Computed values

The (10-12) surface of FeRh3Zn2 [P-3m1] was studied in r2SCAN meta-GGA, where its work function equals 4.75 eV.

Within r2SCAN meta-GGA, Ti4PbC3 [R-3m, No. 166] is found to have a calculated density of 7.04 g cm⁻³, a signed distance to the hull of all other phases (positive above) of 27 meV/atom, a cohesive energy per atom of 6.38 eV/atom and a Fermi-level density of states of 0.42 per eV per atom.

The (02-21) surface of Na7O3(OH) [R3m] was studied in r2SCAN meta-GGA (remark: may be polar), where its surface energy σ equals 0.42 J m-2.

lithium metasilicate [Cmc2_1, No. 36] was studied in r2SCAN meta-GGA, where its V/N equals 9.8 Å3/atom. Experiment gives Li2SiO3 (Cmc21) a volume of 9.83 Å³/atom (298 K, diffraction).

The (01-12) face of Co7Ge2 [P-3m1, No. 164] was studied in r2SCAN meta-GGA, where its surface energy σ equals 1.87 J m-2.

Within r2SCAN meta-GGA, Cr2Zr2SiO12 [C2/c, No. 15] is found to have a K0 of 46 GPa.

dysprosium oxysulfide [P-3m1, No. 164] was studied in DD-r2SCANH (remark: 4f levels left out), where its minimum direct energy gap less the fundamental gap with the dielectric-dependent hybrid DD-r²SCANH equals 0.26 eV.

Within r2SCAN meta-GGA, gallium vanadate [Cmcm, No. 63] is found to have a formation energy per atom of -2.33 eV/atom.

Within r2SCAN meta-GGA, Nb3Ir [Pm-3n] is found to have a shear modulus of 111 GPa and a modulus of elasticity of 288 GPa.

Within HSE06+D3, (NO2)8(PBrF5)(PF6)7 [Cmm2, No. 35] is found to have a magnetic moment per atom of 0.00 μ_B/atom.

The (210) face of thorium diarsenide [Pnma, No. 62] was studied in r2SCAN meta-GGA, where its hydrogen adsorption energy calculated with the r²SCAN functional equals -0.28 eV, its ΔE_NH2* (r2SCAN) equals -0.59 eV and its E_ads(H) − E_ads(NH2) (r²SCAN) equals 0.31 eV.

Within r2SCAN meta-GGA, BaNbF6 [R-3] is found to have a formation energy per atom of -3.66 eV/atom.

Within r2SCAN meta-GGA, K3Cu3Mo2S7 [P2_1, No. 4] is found to have a shear modulus of 11 GPa and a modulus of elasticity of 28 GPa.

Within r2SCANh, Sr7PdSn8O24 [P4mm, No. 99] is found to have a formation energy per atom of -2.29 eV/atom.

c-silicon was studied in r2SCAN meta-GGA, where its shear modulus equals 69 GPa and its modulus of elasticity equals 166 GPa. In the lab, it shows a shear modulus of 68.1 GPa (isotropic-solid value) and a Young's modulus of 169 GPa (along cantilever length).

The (110) surface of NiRhBi4 [P2/m] (no spin) was studied in r2SCAN+rVV10, where its surface energy σ equals 0.80 J m-2.

Ag2CdSn3Se2S6 [R-3m, No. 166] was studied in r2SCAN+rVV10, where its shear modulus equals 22 GPa and its modulus of elasticity equals 60 GPa.

The (001) face of Co4NiPt4 [C2/m, No. 12] (slab: large) was studied in r2SCAN meta-GGA, where its oxygen adsorption energy calculated with the r²SCAN functional equals 1.26 eV.

Within r2SCAN meta-GGA, Zn4TiGe2SiN8 [P21] is found to have a V/N of 11.3 Å3/atom.

Within r2SCAN+rVV10, CrSi2N4 [P63/mmc] is found to have a magnetic moment per atom of 0.00 μ_B/atom.

Sr8Hf3Ge5O24 [P4/m, No. 83] was studied in r2SCAN meta-GGA, where its calculated density equals 6.86 g cm⁻³ and its cohesive energy per atom equals 5.94 eV/atom.

The (001) surface of Zr9C6As4 [C2/m] was studied in r2SCAN meta-GGA, where its work function equals 5.45 eV.

Within r2SCAN+U, with faces that a learned potential relaxed and DFT didn't, magnesium metavanadate [Pbca, No. 61] is found to have an energy of formation of a 5 nm nanocrystal based on surface slabs optimised with an ML potential instead of DFT of -2.474 eV/atom.

Within r2SCAN+rVV10, Rb2NaGdH6 [Fm-3m] is found to have a formation energy per atom of -0.34 eV/atom.

The (010) face of LiBa2InTe3 [Cmce, No. 64] was studied in r2SCAN meta-GGA (remark: perhaps lowered by a distortion), where its surface energy σ equals 0.24 J m-2.

Ca16Hf15PoO48 [P-1, No. 2] was studied in PBE0, where its calculated density equals 6.95 g cm⁻³ and its signed distance to the hull of all other phases (positive above) equals 9 meV/atom.

NaCuS [P63/mmc] was studied in r2SCAN meta-GGA, where its high-frequency dielectric constant ε∞ (r2SCAN) equals 6.30.

Na2InGaTe4 [I-42m, No. 121] was studied in r2SCAN+rVV10, where its V/N equals 29.6 Å3/atom.

The (10-13) face of cesium nitrite [P3_121, No. 152] was studied in r2SCAN meta-GGA (remark: perhaps lowered by a distortion), where its surface energy σ equals 0.14 J m-2.

NaInSnTeSe6 [C2, No. 5] was studied in an optimally tuned hybrid (PBE-based, with a spin-orbit correction), where its calculated Eg,dir − Eg,fund (OT hybrid functional) equals 0.57 eV.

The (0001) surface of GaAl3Ge4As4O24 [P-3] was studied in r2SCAN+rVV10 (remark: about 1.2 eV less on a face of like energy), where its depth of the conduction band minimum below the vacuum level in semilocal DFT equals 6.17 eV and its semi-local DFT ionization potential (IP) equals 9.52 eV.

Within HSE06 hybrid DFT, Ga3Mo4Te11 [P321, No. 150] is found to have a calculated min. direct gap of 1.47 eV and a calculated band gap including spin-orbit coupling of 1.29 eV.